Computed values

* RbKPdSb2 [Cmcm]: r2SCAN+rVV10 mean atomic volume 32.9 Å^3/atom
* Mg2MnWO6 [R3]: r2SCAN+U mean atomic volume 10.9 Å^3/atom
* Cs2PtS2 [Immm]: DFT-PBE mean atomic volume 29.9 Å^3/atom
* ThUCl8 [I-4]: r2SCAN+U mean atomic volume 26.7 Å^3/atom
* W2Os [I4/mcm]: DFT-PBE formation enthalpy 0.26 eV per atom
* TlCr2F7 [C2/m]: r2SCAN+rVV10 shear elastic modulus 26 GPa, Young's modulus 62 GPa
* MoTeS [Pnma]: r2SCAN+D4 formation enthalpy -0.52 eV per atom
* Li2YGa [Pmma]: DFT-PBE density ρ 3.30 g/cm^3, energy above the lowest-energy combination of other phases 22 meV atom⁻¹, E_coh per atom 2.82 eV per atom, density of states at the Fermi level 0.56 per eV per atom
* PbBiO2I (lead bismuth oxyiodide) [Pnma]: DFT-HSE06 calculated energy band gap 2.84 eV [expt.: PbBiO2I (alloy, I4/mmm): band gap 2.34 eV (optical absorption)]
* KLaMgSb2 [P3m1]: DFT-r2SCAN formation enthalpy -0.86 eV per atom
* ScRh3B [P63/mmc]: DFT-r2SCAN (remark: the magnetic order is undecided) net spin moment 0.04 Bohr magnetons per atom
* Sr2HgSn [Fm-3m]: DFT-PBE density ρ 6.17 g/cm^3, energy above the lowest-energy combination of other phases -50 meV atom⁻¹, E_coh per atom 2.30 eV per atom
* MgInBr3 [Pnma]: DFT-HSE06 calculated energy band gap 2.45 eV
* MnV2O6 (manganese metavanadate) [I4_122]: DFT-PBE mean atomic volume 36.5 Å^3/atom [expt.: MnV2O6 (C2/m): volume 11.39 Å³/atom (diffraction)]
* NiPdS2 [P4_2/m]: DFT-PBE formation enthalpy -0.36 eV per atom
* K2Te7 [R-3]: r2SCAN+rVV10 bulk elastic modulus 22 GPa
* BN [Imm2]: DD-RSH-CAM calculated energy band gap 5.48 eV [expt.: BN (hexagonal, P63/mmc): band gap 5.9 eV]
* rhodochrosite (MnCO3) [R-3c]: DFT-r2SCAN formation enthalpy -1.74 eV per atom [expt.: formation enthalpy -895.4 kJ/mol (single crystal, 298 K)]
* CuPdF6 [C2]: DFT-r2SCAN net spin moment 0.12 Bohr magnetons per atom
* RbAu (rubidium auride) [Pm-3m]: HSEsol mean atomic volume 33.5 Å^3/atom [expt.: volume 34.41 Å³/atom (293 K, diffraction)]
* Rb2CuSbSe4 [P21/m]: DFT-r2SCAN formation enthalpy -0.71 eV per atom
* Ni2GeCl6 [Pnnm]: r2SCAN+U+rVV10 maximum local magnetic moment 1.67 μ_B, spontaneous magnetization 0.00 T, ferromagnetic stabilization energy relative to the lowest competing magnetic order -30 meV per magnetic atom
* Ca2ZrP2Cl2 [R-3m]: DFT-PBE net spin moment 0.00 Bohr magnetons per atom
* CsCaAs [P4/nmm]: DFT-r2SCAN mean atomic volume 37.2 Å^3/atom
* double perovskite Ba2NiMoO6 [Fm-3m]: r2SCAN+U mean atomic volume 13.1 Å^3/atom [expt.: volume 13.03 Å³/atom (diffraction)]
* Na3Li4Cu2Cl11 [P-1]: DFT-r2SCAN calculated energy band gap 1.17 eV
* Co2ZnGeSi [P3m1]: DFT-r2SCAN bulk elastic modulus 176 GPa
* CsK2P [Fm-3m]: AFQMC on cohesion (with the RPA's size correction) AFQMC atomization energy per atom 1.77 eV per atom, correlation share of E_coh 67 %
* PbSnSe2 [Pmn2_1]: r2SCANh net spin moment 0.00 Bohr magnetons per atom
* Li4CuHgO4 [Pmm2]: DFT-r2SCAN formation enthalpy -1.40 eV per atom
* LaGeBr [P-3m1]: vdW-DF-cx mean atomic volume 29.0 Å^3/atom
* FeV2S4 [C2/m]: DFT-r2SCAN maximum local magnetic moment 3.28 μ_B, spontaneous magnetization 0.00 T, unsigned degree of spin polarisation at EF 100 %, ferromagnetic stabilization energy relative to the lowest competing magnetic order -54 meV per magnetic atom